DFT results

We ran DFT (PBEsol) on BeO (P4$_2$/mnm, #136) (+1.5% uniaxial strain parallel to [100]) and found that its atomic volume is 7.2 Å^3/atom. As measured, unstrained BeO (P42/mnm) has a volume of 6.97 Å³/atom (diffraction).

When ZrSe$_3$ (P2$_1$/m, #11) (+1.5% isotropic strain within the (001) plane) is calculated with HSE06+D3(BJ), the atomic volume is 22.9 Å^3/atom. As measured, unstrained ZrSe3 (P21/m) has a volume of 23.74 Å³/atom (diffraction).

When full-Heusler VRu$_2$Si is calculated with DFT-LDA (remark: not the ground state), the atomic volume is 12.5 Å^3/atom.

We ran r2SCAN+D3(BJ) on AgAuS$_2$ (C2/m, #12) and found that its atomic volume is 20.0 Å^3/atom.

When Cs$_2$KRbAu$_2$P$_2$ (Pm, #6) (at 4 gigapascals) is calculated with SevenNet-l3i5 (machine-learned potential), the atomic volume is 28.7 Å^3/atom.

When ZnGa$_2$Se$_4$ (P-42m, #111) is calculated with DFT (PBEsol), the atomic volume is 23.4 Å^3/atom.

When LuAl (Pm-3m, #221) (-0.8% uniaxial strain parallel to [001]) is calculated with r2SCAN+SOC, the atomic volume is 21.2 Å^3/atom.

We ran HSE06 hybrid DFT on NaGeO6I (P312) (-2% biaxial strain in the (0001) plane) and found that its atomic volume is 12.3 Å^3/atom.

We ran PBEsol+D3(BJ) on Cd$_2$HgZnSe$_4$ (Pmm2, #25) and found that its atomic volume is 26.3 Å^3/atom.

When GaAl$_4$P$_2$As$_3$ (I-4m2, #119) (+1.5% uniaxial strain parallel to [110]) is calculated with PET-OMat-S (machine-learned potential), the atomic volume is 22.6 Å^3/atom.

We ran r2SCAN meta-GGA on AuIn4AlSe8 (P-42m) and found that its atomic volume is 28.2 Å^3/atom.

When Ca$_2$SeF$_2$ (Fmmm, #69) is calculated with DFT (PBEsol), the atomic volume is 17.1 Å^3/atom.

We ran DFT (PBEsol) on Sc2Ag3 (I4/mmm) (at 10 GPa) and found that its atomic volume is 17.1 Å^3/atom.

We ran DFT (PBEsol) on MgY$_3$O (Pm-3m, #221) and found that its atomic volume is 21.8 Å^3/atom.

When HfTi3Mo2Pt2 (I4mm) (+1.2% biaxial strain in the (110) plane) is calculated with PET-OMat-S (machine-learned potential), the atomic volume is 16.6 Å^3/atom.

We ran r2SCAN meta-GGA on La$_2$C$_2$SO (Cm, #8) and found that its atomic volume is 21.1 Å^3/atom.

When Al$_4$ZrTiO$_{10}$ (Amm2, #38) is calculated with BEEF-vdW, the atomic volume is 11.0 Å^3/atom.

When HfO$_2$ (P4$_2$/nmc, #137) (-2.4% isotropic strain within the (100) plane) is calculated with PET-MAD-S 1.6+D3(BJ) (machine-learned potential), the atomic volume is 10.7 Å^3/atom. Measurements on unstrained HfO2 (P21/c) find a volume of 11.53 Å³/atom (diffraction).

When In7NSb6 (R3m) is calculated with SevenNet-l3i5 (machine-learned potential), the atomic volume is 33.4 Å^3/atom.

When In3Al3Sb2As4 (P3m1) (at 3 GPa) is calculated with r2SCAN meta-GGA, the atomic volume is 26.5 Å^3/atom.

We ran SevenNet-l3i5 (machine-learned potential) on MgMoTeO6 (P312) and found that its atomic volume is 12.1 Å^3/atom. Experiment gives MgMoTeO6 (P21212) a volume of 13.12 Å³/atom (296 K, diffraction).

When Sc$_2$GaN$_3$ (I4/mmm, #139) is calculated with PET-OMat-S (machine-learned potential), the atomic volume is 11.1 Å^3/atom.

We ran r2SCAN meta-GGA on Ta$_3$NbN$_4$O$_4$ (Cm, #8) and found that its atomic volume is 13.5 Å^3/atom.

When Cu2GaS3 (Cm) is calculated with MACE-MPA-0 (machine-learned potential), the atomic volume is 18.8 Å^3/atom.

When MgZn$_2$Be$_3$As$_3$H$_3$ (R3, #146) is calculated with r2SCAN meta-GGA, the atomic volume is 13.3 Å^3/atom.

We ran r2SCAN meta-GGA on chalcopyrite ZnSiAs$_2$ and found that its atomic volume is 21.5 Å^3/atom.

We ran rigid-ion Morse (force field) on Mg$_3$NiO$_4$ (Pm-3m, #221) (+1.5% uniaxial strain parallel to [110]) and found that its atomic volume is 9.5 Å^3/atom.

We ran DFT (PBEsol) on Ag4SnSb (P4/mmm) (+1% biaxial strain in the (110) plane) and found that its atomic volume is 19.7 Å^3/atom.

When Pt3S2Se4 (P3m1) is calculated with r2SCAN+rVV10, the atomic volume is 20.3 Å^3/atom.

We ran DFT (PBEsol) on SnSi$_3$ (P-4m2, #115) (at 2 gigapascals) and found that its atomic volume is 22.7 Å^3/atom.

When Ta2Mo2C3 (R3m) is calculated with PET-MAD-S 1.6 (machine-learned potential), the atomic volume is 11.7 Å^3/atom.

We ran DFT (PBEsol) on Sr$_2$AgP (R-3m, #166) and found that its atomic volume is 31.7 Å^3/atom.